DFT results

orthorhombic BZBP (Pmn21) / an estimate of Ce³⁺'s light (r²SCAN+U ΔSCF and a learned potential's force constants, scaled to measurement) / estimated energy of Ce³⁺'s 5d-4f emission 3.86 eV
tetragonal NaY(SeO4)2 (I-4) / r²SCAN / computed band gap 4.40 eV
triclinic In24RuAs7Se24 (P1) / HSE / computed least direct gap 0.91 eV
orthorhombic CaPdAs (100) surface (Pnma) / r²SCAN / surface energy 0.96 J/m²
beta-As2Te3 (R-3m) / HSE / computed band gap 0.41 eV [measured: As2Te3 (alpha, monoclinic, C2/m): band gap 0.46 eV]
YGa3Al8P12 (P1) / B3LYP / net magnetic moment 0.00 μB per atom
PtSnS (P213) / HSE / computed least direct gap 1.47 eV
ScNiP (Pnma) / GGA-PBEsol / bulk modulus 164 GPa